CdCr2S4 thiospinel / r2SCANh / atomic volume 19 Å³/atom [observed: volume 19.05 Å³/atom (diffraction)]
GdPd3 (Pm-3m) / revPBE / atomic volume 18 Å³/atom [observed: volume 16.98 Å³/atom (diffraction)]
spinel Fe2GeO4 / revPBE+D3 (remark: D3 may have made this false) / E_f -1.2 eV atom⁻¹
scheelite-type SrMoO4 (I41/a), on the r2SCAN structure / G₀W₀@r2SCAN / theoretical E_g 6.2 eV
LuNi2B2C (I4/mmm) / r²SCAN / atomization energy per atom 6.16 eV atom⁻¹
Ag2Mo2O7 (P-1) / r²SCAN / electronic dielectric constant 5.48
Sc5Pb3 (P6_3/mcm) / r2SCAN+rVV10 / atomization energy per atom 4.41 eV atom⁻¹
rock-salt SnTe (Fm-3m) / LDA / a-axis length 6.232 Å [observed: a = 6.33 Å]
tetragonal Mo2N / r2SCANh / G (polycrystalline average) 97.0 GPa / tensile modulus (isotropic) 265 GPa / isotropic Poisson ratio ν 0.367 / C11 584 GPa / C12 162 GPa / C13 270 GPa [observed: Mo2N (fcc, Fm-3m): Young's modulus 401 GPa (film, nanoindentation)]
zinc-blende InP (F-43m) / vdW-DF2 / C33 71.2 GPa / C44 35.8 GPa / C66 35.8 GPa [observed: C44 44.2 GPa (zinc-blende, single crystal, 298 K, average of three measurements, ultrasound velocity)]
rhombohedral CsGeCl3 (R3m), on the r2SCAN+rVV10 structure / QSGW with the vertex / theoretical E_g 3.6 eV
Cs3Sb2Br9 (P-3m1) / BLYP / E_f -1.2 eV atom⁻¹
orthorhombic RhGe / SCAN / atomic volume 15 Å³/atom [observed: volume 15.01 Å³/atom (diffraction)]
rock-salt ThC (Fm-3m) / RPBE / a-axis length 5.377 Å [observed: a = 5.346 Å (fcc)]
SnGeS3 (P2_1/c) / PBE0 / E_f -0.4 eV atom⁻¹
C15 ZrCr2 / r2SCAN+D4 / E_f 0.1 eV atom⁻¹